* rhombohedral Ta3Hf2C5 (R-3m, #166), +1% axial strain in the [1-100] direction: optB88-vdW volume 11.8 Å^3/atom
* monoclinic PdPtS4 (P21/c, #14): rev-vdW-DF2 volume 19.6 Å^3/atom
* ZrSiO4 (F-43m): PBE volume 23.7 Å^3/atom [observed: ZrSiO4 (I41/amd): volume 10.99 Å³/atom (diffraction)]
* trigonal AlPt (P3m1, #156): PET-OMat-S (machine-learned potential) volume 15.5 Å^3/atom
* chalcopyrite zinc germanium diphosphide (I-42d, #122), -1% equibiaxial strain in (001): PET-MAD-S 1.6 (machine-learned potential) volume 19.8 Å^3/atom [observed: unstrained ZnGeP2 (I-42d): volume 20.05 Å³/atom (diffraction)]
* orthorhombic Ge3TiO8 (Cmmm, #65): RPBE volume 11.0 Å^3/atom
* CdZn5S3Se3 (Cm): SevenNet-0 (machine-learned potential) volume 22.9 Å^3/atom
* orthorhombic Al3Ga3NAs5 (Pmm2, #25), -1.6% equibiaxial strain in (001): PBE volume 20.9 Å^3/atom
* tetragonal NiCoFe2 (P4/mmm, #123), +0.5% axial strain in the [001] direction: LDA volume 10.6 Å^3/atom
* cubic ordered Ge0.125Si0.875 (P-43m, #215): GFN1-xTB (tight binding) volume 22.3 Å^3/atom
* GaAlP2 (P-4m2), +0.75% uniaxial strain along [100]: CHGNet 0.3.0 (machine-learned potential) volume 20.9 Å^3/atom
* orthorhombic TiNbO4 (Cmmm, #65): PBEsol volume 11.0 Å^3/atom
* rhombohedral MgPbS2 (R3m, #160): vdW-DF-cx volume 28.7 Å^3/atom
* rhombohedral ordered Ga0.8Al0.2As (R3m, #160): PBE+D3(BJ) volume 23.4 Å^3/atom
* hexagonal tungsten mononitride (P-6m2, #187), +2% equibiaxial strain in (0001): PBE volume 10.6 Å^3/atom [observed: unstrained WN (P-6m2): volume 10.23 Å³/atom (diffraction)]
* monoclinic GeSi2N4 (Pm, #6), -1.5% equibiaxial strain in (100): MACE-MPA-0 (machine-learned potential) volume 11.0 Å^3/atom